Calculated properties

Task: estimate the PET-OMAD, Reuss's bound at 300 K, on a structure that the potential relaxed and DFT didn't result for CrN4Zn3 (space group Pmn21).
Answer: MLFF Reuss bound on the bulk modulus at T = 300 K 154.6 GPa

Task: estimate the a learned potential, Reuss's bound at 300 K, on a structure that the potential relaxed and DFT didn't result for Ba2O6TeZn (space group Fm-3m).
Answer: MLFF Reuss bound on the bulk modulus at T = 300 K 133.7 GPa
As measured, Ba2O6TeZn (12-layer polytype, R-3m) has a bulk modulus of 108 GPa (powder, synchrotron X-ray diffraction in a diamond anvil cell with neon).